Calculated properties

Within DFT (PBEsol), Al2BP3 (space group P3m1, No. 156) is found to have an elastic Debye temperature of 598.4 K.

Within WC, AlB3P4 (space group P-43m, No. 215) is found to have an energy of mixing from BP and AlP in the F-43m structure of 257.8 meV/atom.

Within SevenNet-0 (machine-learned potential), Nb2B (space group P-3m1, No. 164) is found to have an elastic constant C11 of 211.4 GPa, an elastic constant C12 of 133.9 GPa, an elastic constant C13 of 108.7 GPa, an elastic constant C33 of 155.8 GPa and an elastic constant C44 of -8.54 GPa.

In the lab, NaMgAs (P4/nmm) shows a volume of 23.18 Å³/atom (diffraction). NaMgAs (space group P4/nmm, No. 129) was studied in DFT (PBEsol), where its volume equals 22.8 Å³ per atom.

Experimentally, MoB2 (P6/mmm) has a volume of 8.14 Å³/atom (diffraction). alpha-MoB2 was studied in DFT (PBEsol), where its volume equals 8.6 Å³ per atom.

Experiment gives BaS (Fm-3m) a band gap of 4.0 eV. rock-salt BaS was studied in DFT (LDA), where its calculated band gap equals 1.97 eV.

Experiment gives unstrained MgAl2C2 (P-3m1) a volume of 11.49 Å³/atom (298 K, diffraction). T2-MgAl2C2 (space group P-3m1) (+0.8% biaxial strain in the (11-20) plane) was studied in PET-OMat-S (machine-learned potential), where its volume equals 11.7 Å³ per atom.

Within DFT (PBEsol), PtAuCu6 (space group Fm-3m, No. 225) is found to have a volume of 12.6 Å³ per atom.

Within HSE06@PBE, YGaN2 (space group P3m1, No. 156) (-1.5% biaxial strain in the (11-20) plane) is found to have a calculated band gap of 1.92 eV.

Within DFT (LDA), hexagonal MgB2 (-1.6% uniaxial strain along [0001]) is found to have a density of states within about 0.2 eV of the Fermi level of 0.232 states/eV per atom and a mean Fermi velocity of 8.427 10⁵ m/s.

Within DFT (PBEsol), wurtzite AlN (space group P63mc) (-3% uniaxial strain along [1-100]) is found to have a mean transverse strain of 0.792 %.

Measurements on TaC (Fm-3m) find an electron–phonon coupling constant of 0.65 (rock salt, powder, by McMillan's formula, specific heat and Tc with McMillan formula). rock-salt TaC (space group Fm-3m) was studied in DFT (r2SCAN), where its electron-phonon coupling constant λ equals 0.978 and its electrons' mean free path at 300 K equals 3.635 nm.